Simulation summary

r²SCAN run on IrPTe (P2₁3, no. 198) finished: atomic volume = 18.6 Å3/atom
r²SCAN run on SrRhIrO6 (P-31c) finished: atomic volume = 13.9 Å3/atom
r²SCAN run on Ca₂AlSbO₆ (R3, no. 146) finished: atomic volume = 12.2 Å3/atom
r2SCAN+U run on Ba₂HfMoO₆ (P4/mmm, no. 123) finished: atomic volume = 14.1 Å3/atom
r²SCAN run on VO₂F (Cmcm, no. 63) finished: atomic volume = 12.5 Å3/atom
r²SCAN run on Na₃P₁₁ (Pbcn, no. 60) finished: atomic volume = 23.0 Å3/atom; vs experiment: volume = 22.77 Å³/atom (diffraction)
r2SCAN+rVV10 run on SrHCl (P4/nmm, no. 129) finished: atomic volume = 19.2 Å3/atom; vs experiment: volume = 19.50 Å³/atom (diffraction)
r²SCAN run on AcNi₂Sn₂ (C2/m, no. 12) finished: atomic volume = 21.7 Å3/atom
r²SCAN run on Eu5Nb4O16(AsO4) (C2/c) finished: atomic volume = 12.8 Å3/atom
r²SCAN run on CsKF2 (Fd-3m) finished: atomic volume = 22.8 Å3/atom
GGA-PBE run on LaAgPb (P6₃mc, no. 186) finished: atomic volume = 28.0 Å3/atom
r²SCAN run on Ta₂W₂GeC₃ (P6₃/mmc, no. 194), non-spin-polarized finished: atomic volume = 12.2 Å3/atom
r2SCAN+rVV10 run on BaMgSi₂O₆ (I4/mmm, no. 139), non-spin-polarized finished: atomic volume = 13.8 Å3/atom
r2SCAN+U run on K₃Ni₂PdF₉ (P4/mmm, no. 123) finished: atomic volume = 13.8 Å3/atom
r2SCAN+U run on CaFe2O4 (Cmc21) finished: atomic volume = 13.3 Å3/atom
r2SCAN+U run on Rb2Mn2(TeO3)3 (R3m) finished: atomic volume = 17.5 Å3/atom
r2SCAN+rVV10 run on AgHgSI (Pna2₁, no. 33) finished: atomic volume = 29.0 Å3/atom; vs experiment: AgHgSI (Pmma): volume = 29.06 Å³/atom (diffraction)
r2SCAN+U+rVV10 run on ordered MoBr₁.₅Cl₁.₅ (Amm2, no. 38) finished: atomic volume = 27.9 Å3/atom
r²SCAN run on RbAuBr₄ (P2₁/c, no. 14) finished: atomic volume = 34.7 Å3/atom; vs experiment: volume = 33.87 Å³/atom (diffraction)
GGA-PBE run on Ta₅Al₃C (P6₃/mcm, no. 193) finished: atomic volume = 15.6 Å3/atom
vdW-DF3-opt2 run on BeCl₂ (P3̄m1, no. 164) finished: atomic volume = 17.1 Å3/atom; vs experiment: BeCl2 (Ibam): volume = 22.58 Å³/atom (diffraction)
r2SCANh run on KLaF₄ (P4/mmm, no. 123) finished: atomic volume = 17.1 Å3/atom
r²SCAN run on La2Y4Se11 (Pm) finished: atomic volume = 25.0 Å3/atom
r²SCAN run on TiMnSi (P6̄2m, no. 189), non-spin-polarized finished: atomic volume = 12.8 Å3/atom